formula & symmetry & system & functional & remark & result & experiment \\
\hline
W2Ta2C3 & C2/m & - & HSE06 & without LO-TO splitting & highest zone-center phonon frequency 747 cm-1 & - \\
ordered Hf$_{0.5}$Zr$_{0.5}$WSeTe$_{3}$ & Pm & - & r²SCAN+rVV10 & - & density of states within about 0.4 eV of the Fermi level 0.578 states/eV per atom & - \\
intermetallic YRu & Pm$\bar{3}$m & uniaxially strained by -0.75% along [111] & r2SCAN & - & computed band gap 0.00 eV & - \\
Ti3S3Se2Te & P3m1 & on the lattice of Hf3S3Se2Te & LDA & - & computed band gap 0.00 eV & - \\
α-molybdenum diboride & - & - & r2SCAN & - & bulk modulus 314 GPa & bulk modulus = 317 GPa (powder, synchrotron XRD in a diamond anvil cell to 32.1 GPa) \\
Li$_{5}$PTe & P4/mmm & at the lattice parameters of Li$_{5}$PSe & PET-OMat-S (machine-learned potential) & - & bulk modulus 52 GPa & - \\
RuMo$_{2}$Si$_{2}$ (ruthenium molybdenum silicide) & C2/m & - & PET-OMat-S (machine-learned potential) & - & bulk modulus 218 GPa & - \\
intermetallic CrPd$_{3}$ & I4/mmm & -1.6% (001) biaxial strain & PBEsol+SOC & - & density of states within about 0.2 eV of the Fermi level 1.275 states/eV per atom; largest spin moment on one atom 2.655 μB; largest orbital moment on one atom, in size 0.032 μB & - \\